DFT results

r2SCAN meta-GGA run on CdNV3 (space group Pm-3m) finished: density of electronic states g(E) within roughly 0.2 eV on either side of the Fermi level = 1.317 states/eV per atom, Drude plasma energy ħω_p averaged over directions = 3.600 eV, ρ0λ averaged over transport directions = 8.058 10⁻¹⁶ Ω m²
vdW-DF2 run on strontium nitride hydride (Sr2NH) (space group R-3m) finished: calculated smallest direct gap = 1.789 eV
GGA-PBEsol run on tantalum metal (Ta) (space group Im-3m) (remark: doubtful) finished: electron-phonon resistivity at 300 K = 12.4 uOhm cm [experimental value: resistivity 12.3 μΩ cm (293 K)]
PBE+D4 run on antiperovskite Ca3NSb, under biaxial strain of -1% in the (111) plane (remark: doubtful: the gap is so narrow that the bands may be inverted) finished: hole eff. mass (directional harmonic avg.) = 0.136 mₑ
GGA-PBEsol run on wurtzite InN (space group P63mc) finished: elastic stiffness constant C44 = 48.27 GPa, ν (Hill average) = 0.324, Vickers hardness (empirical model) = 8.201 GPa, speed of sound (longitudinal, polycrystalline) = 5.478 km/s, aggregate shear-wave velocity VS = 2.796 km/s, θD from the mean sound velocity = 374.9 K [experimental value: Knoop hardness 1140 kgf/mm² (wurtzite), Debye temperature 660 K (wurtzite, calorimetric, calorimetry); InN (P63mc): C44 55 GPa (film, grazing-incidence inelastic x-ray scattering)]
HSE06@PBE run on C2PtRb2 (space group P-3m1) finished: calculated smallest direct gap = 1.850 eV
GGA-PBEsol run on CaCuSe2 (space group P4/mmm) finished: volumetric mass density = 4.887 g/cc, average nearest-neighbor distance = 2.567 Å, a = 4.792 Å, lattice parameter c = 3.870 Å, mean distance between the selenium site and the 2 closest atoms = 2.396 Å
rSCAN run on C2MoV (space group P-3m1) finished: density of electronic states g(E) within roughly 0.2 eV on either side of the Fermi level = 0.759 states/eV per atom, mean Fermi speed = 3.019 10⁵ m/s